DFT results

RbCd4As3 in P4/mmm, temperature: 300, doping: 20 by scattering in proportion to the density of states in r²SCAN with spin-orbit coupling → Seebeck coefficient with 10²⁰ electrons per cm³ at 300 K, with scattering in proportion to the density of states 15 μV/K, Seebeck coefficient with 10²⁰ holes per cm³ at 300 K, with scattering in proportion to the density of states -20 μV/K
RbLiHfO₃ in Cmcm by r²SCANh → formation energy -2.85 eV/atom
Zr₂IBrCl₂ in P1̄ by r²SCAN+rVV10 → formation energy -1.60 eV/atom
ZnMnO₂ in Cm by r²SCAN+U → net magnetic moment 0.00 μB/atom
BaIn in Cmcm by r2SCAN meta-GGA → calculated band gap 0.00 eV
NaMn₂CrO₆ in P6₃/m by r²SCAN+rVV10 (remark: the magnetic order is undecided) → largest atomic moment 2.47 μB, magnetisation 0.00 T, lead of parallel spins over the best other order -27 meV per magnetic atom
Y₂MgSe₄ in Fd3̄m by HSE06 hybrid DFT → calculated band gap 2.17 eV
dicalcium magnesium disilicate (Ca₂MgSi₂O₇) in P4̄2₁m by HSE06 hybrid DFT → calculated band gap 6.26 eV; vs experiment: optical gap 7.0 eV (roughly, between 10 K and room temperature, from the excitation spectra of Eu²⁺)
LiMnFeF₆ in R3 by HSE06 hybrid DFT → largest atomic moment 4.26 μB, magnetisation 0.00 T, lead of parallel spins over the best other order -77 meV per magnetic atom
chlorine nitrate (NO₃Cl) in P2₁ by r²SCAN+D4 → formation energy -0.10 eV/atom
CsFeTiO₄ in Pmma by r²SCAN+U → net magnetic moment 0.00 μB/atom
CsNaRu₂O₆ in P3̄1m by r²SCAN+rVV10 → volume 16.4 Å³/atom
CsZr₂Se₆ in Immm by r2SCAN meta-GGA → density 5.43 g/cm³, energy above competing phases 12 meV/atom, cohesive energy 4.39 eV/atom, states at Fermi level 0.07 per eV per atom
TlTiF₅ in I2₁2₁2₁ by r²SCAN+U → net magnetic moment 0.00 μB/atom
FeNbCl6 in P1 by r²SCAN+U → formation energy -1.38 eV/atom
K₂NiBr₆ in P2₁/c by r²SCAN+rVV10 → calculated band gap 1.58 eV
LaYN2 in R-3m by G₀W₀@r²SCAN → least direct gap by G0W0 from r2SCAN 0.93 eV, excess of the least direct gap over the band gap by G0W0 from r2SCAN 0.13 eV
Re₃C in P3̄m1 by r2SCAN meta-GGA → shear modulus 243 GPa, Young's modulus 610 GPa
KLuMnSe3 in Cmcm by r²SCAN+rVV10 → formation energy -1.62 eV/atom
BeB₅P₃ in P4̄2m by DFT (PBE) → net magnetic moment 0.00 μB/atom
CaPt(CN)₂ in C2/m by r2SCAN meta-GGA → volume 17.1 Å³/atom
Sr₂NdZn₆ in Imma by r2SCAN meta-GGA → volume 23.4 Å³/atom
CaCoIr₂B₂ in Cmmm by r2SCAN meta-GGA → formation energy -0.53 eV/atom
HgAuTeI in Pbcm by r²SCAN+rVV10 → volume 33.3 Å³/atom
RbMn₂AsS in Cmcm by r²SCAN+rVV10 → formation energy -0.95 eV/atom
YVO4 in I41/amd by G₀W₀@r²SCAN → calculated excess of the least direct gap over the band gap by G0W0, before the exciton 0.00 eV
Hf2FeBe in Fm-3m by r2SCAN meta-GGA → volume 15.7 Å³/atom
PaPtGa in P6̄2m by DFT (PBEsol) → volume 19.2 Å³/atom
thorium(IV) nitride (Th₃N₄) in R3̄m by HSE06 hybrid DFT → calculated band gap 2.36 eV; vs experiment: band gap 1.7 eV
EuZrN₂ in R3̄m by r2SCAN meta-GGA → calculated band gap 0.00 eV
Ho3Au3Bi4 in I-43d by DFT (PBE) (remark: 4f levels left out) → calculated least direct gap 0.44 eV
ZrRh₂Zn in Fm3̄m by r2SCAN meta-GGA → net magnetic moment 0.00 μB/atom